Simulation summary

DFT-PBEsol gives Si₅Ge₇ (No. 8) a theoretical band gap E_g of 0.15 eV.
PET-OMat-S (machine-learned potential) predicts that HfMn₆Sn₆ (No. 191) (+1.5% uniaxial strain along [0001]) has a strain energy per atom of 2.289 meV/atom and an axial stress under uniaxial loading (tensile positive) of 2.722 GPa.
PBE+D3(BJ) predicts that InGaSe₂ (No. 160) (+2% biaxial strain in the (0001) plane) (remark: doubtful: the gap is so narrow that the bands may be crossed or inverted) has a theoretical minimum vertical band gap of 0.138 eV.
DFT (LDA) gives Nb₄AsP₃ (No. 5) (-3% biaxial strain in the (001) plane) a longest Nb–X distance (X = first-shell neighbor) of 2.561 Å and a strain along the (001) plane normal of 1.298 %.
PET-OMat-S (machine-learned potential) gives Sn₂ZnSeTe₂ (No. 156) (remark: without LO-TO splitting) an ω_max(Γ) of 155 cm⁻¹.
PET-MAD-S 1.6 (machine-learned potential) gives rocksalt aluminum arsenide a mean atomic volume of 18.3 Å³ per atom. Experiment gives AlAs (F-43m) a volume of 22.67 Å³/atom (diffraction).
DFT-PBE predicts that TiTaC₂ (No. 160) (+2% biaxial strain in the (0001) plane) has a D(E) averaged from about 0.2 eV below to about 0.2 eV above E_F of 0.359 states/eV per atom, an average v_F of 4.723 10⁵ m/s, a strain energy per atom of 9.882 meV/atom and a mean in-plane stress (negative in compression) of 5.764 GPa.
DFT-PBEsol predicts that Ta2Mo2Co11Ni (Amm2) (-1.5% biaxial strain in the (001) plane) has a lattice parameter a of 8.016 Å, a unit cell dimension b of 5.003 Å, a cell length c of 8.867 Å, a D_calc of 11.77 g/cm3, an average nearest-neighbor distance ⟨d_NN⟩ of 2.432 Å and a minimum first-shell coordination distance d_min of Ta of 2.502 Å.
DFT-PBE predicts that MnAg₂Sn₂ (No. 74) has a formation energy from the elements of 0.15 eV per atom.
DFT (LDA) predicts that trigonal Te (P3121) (at 4 GPa) has a wavenumber of the lowest-lying optical phonon at the Brillouin zone centre (negative if imaginary) of 77.64 cm⁻¹.
DFT (LDA) predicts that SnGeSiS₆ (No. 9) (at 1 GPa) (remark: doubtful) has a directional harmonic mean hole mass ⟨1/m_h*⟩⁻¹ of 0.847 m0.
GFN1-xTB (tight binding) predicts that Si₂CGe (No. 115) (+2% biaxial strain in the (001) plane) has a D(E) averaged from about 0.2 eV below to about 0.2 eV above E_F of 0.074 states/eV per atom, a strain energy per atom of 7.933 meV/atom and a mean in-plane stress (negative in compression) of 3.920 GPa.
PET-OMAD-S+D3(BJ) (machine-learned potential) gives Al₂TeSe (No. 160) a formation energy from the elements of -0.37 eV per atom.
DFT-PBEsol predicts that MnNiP (No. 62) has a D(E) averaged from about 0.4 eV below to about 0.4 eV above E_F of 0.643 states/eV per atom, a spin polarisation in the vicinity of the Fermi level of -46.34 % and a maximum spin magnetic moment on a single atom of 1.903 μB.
DFT-r2SCAN gives ZrNb₂ (No. 227) a D_calc of 7.621 g/cm3, an average nearest-neighbor distance ⟨d_NN⟩ of 2.933 Å, a lattice parameter a of 7.846 Å and a ⟨d⟩ from the Nb site to its 6 NNs of 2.774 Å.
WC gives TiAl₂ (No. 225) (remark: doubtful) a D(E) averaged from about 0.2 eV below to about 0.2 eV above E_F of 0.663 states/eV per atom.
PET-OMat-S (machine-learned potential) predicts that MnFeB₈ (No. 10) (-2% uniaxial strain along [001]) has a mean atomic volume of 7.1 Å³ per atom.
DFT (LDA) predicts that YIn₂GaN₄ (No. 25) has a theoretical band gap E_g of 0.00 eV.
PBE+D2 gives hcp silver (started as hcp) (remark: doubtful) an average v_F of 12.83 10⁵ m/s.
AM05 gives TaNb2P3 (P2/m) a D(E) averaged from about 0.4 eV below to about 0.4 eV above E_F of 0.656 states/eV per atom.
PET-OMat-S (machine-learned potential) predicts that HfZr₃N₄ (No. 12) (-1.2% uniaxial strain along [100]) has a mean atomic volume of 12.0 Å³ per atom.
DFT-r2SCAN predicts that PdAu (No. 166) (-1.2% uniaxial strain along [1-100]) (remark: doubtful: the average over energy may be far from the value at the Fermi level itself, and can even change the other way) has a D(E) averaged from about 0.2 eV below to about 0.2 eV above E_F of 0.590 states/eV per atom.
r2SCAN+SOC predicts that CuO (cupric oxide) (No. 129) has a D(E) averaged from about 0.4 eV below to about 0.4 eV above E_F of 0.460 states/eV per atom.
AM05 gives B2 NbRu a mean atomic volume of 15.4 Å³ per atom. When it is measured, the volume is 16.14 Å³/atom (diffraction).